First-principles data

crystal; symmetry; case; functional; remark; result; experiment
GaAlBN3; P3m1; -; optB88-vdW; -; calculated band gap 3.1 eV; -
NbW3S7Se; Pm; -; LAK; doubtful: it includes the strain energy of another functional's geometry; heat of formation -0.9 eV per atom; -
CdBiO2Cl; -; two-dimensional crystal; WC; doubtful; average electron effective mass 1.55 m0; -
stannite-type Cu2CdSnSe4; -; pressure: 1 GPa; GGA-PBEsol; -; volume 24 Å³ per atom; Cu2CdSnSe4 (I-42m) at ambient pressure: volume = 24.26 Å³/atom (diffraction)
SnSrHf2O6; P4/mmm; pressure: 3 GPa; PET-OMat-S (machine-learned potential); without LO-TO splitting; highest-frequency Γ mode without LO–TO splitting 787 cm⁻¹; -
W3Hf4MoSi8; Pm; -; MACE-MPA-0 (machine-learned potential); doubtful: it relaxed to a cell whose proportions differ from the given one's by over 8%; heat of formation -0.4 eV per atom; -
V3S2Se4; -; two-dimensional crystal, in the Sn3S2Se4 lattice; GGA-PBEsol; -; "density of states within about 0.2 eV of the Fermi energy 0.827 states/eV per atom; DOS spin polarization near EF 61.97 %; largest on-site spin moment 1.493 μB"; -
monoclinic InGaO3; C2/m; +3% (001) biaxial strain; GGA-PBEsol; -; volume 13 Å³ per atom; unstrained InGaO3 (P63/mmc): volume = 11.42 Å³/atom (diffraction)
Pt6InAs; P4/mmm; -; GGA-PBE; -; heat of formation -0.2 eV per atom; -
L10 FePt; P4/mmm; pressure: 1.5 GPa; SCAN; -; "density of states within about 0.2 eV of the Fermi energy 0.614 states/eV per atom; average electron speed at the Fermi level 5.409 10⁵ m/s; DOS spin polarization near EF -54.48 %; largest on-site spin moment 3.261 μB"; FePt (P4/mmm): ordered moment = 2.8 μB (for Fe, by neutron diffraction, on a bulk sample)
Ba3B2V3O12; P-62m; -; r2SCAN meta-GGA; -; calculated band gap on the k-point mesh, which may exceed the true gap (0 if below 0.1 eV) 0.00 eV; -
beta1-Cu3Al; -; -; DFT-LDA; -; "density of states within about 0.2 eV of the Fermi energy 0.258 states/eV per atom; average electron speed at the Fermi level 11.97 10⁵ m/s"; -
YScV2O6; P-3m1; no spin; WC; -; density of states within about 0.2 eV of the Fermi energy 0.900 states/eV per atom; -
Ca2MoFeSi2; P-4m2; -; SevenNet-0 (machine-learned potential); -; "stiffness matrix element C44 30.75 GPa; Poisson's ratio (Voigt–Reuss–Hill average) 0.239; polycrystalline P-wave velocity 4.522 km/s; transverse wave speed cT in a polycrystalline solid 2.647 km/s; elastic Debye temperature θD 318.8 K"; -
GeSSe; P3m1; -; PET-MAD-S 1.6+D3(BJ) (machine-learned potential); -; "Hill shear modulus 19.75 GPa; Hill Young's modulus EH 50.86 GPa; stiffness matrix element C11 128.6 GPa; stiffness matrix element C12 56.28 GPa; stiffness matrix element C13 12.01 GPa; stiffness matrix element C33 34.49 GPa"; -
B2 AgI; -; -; PBE+D3(BJ); -; relative energy E_rel (reference: P63mc structure) 304.3 meV atom⁻¹; -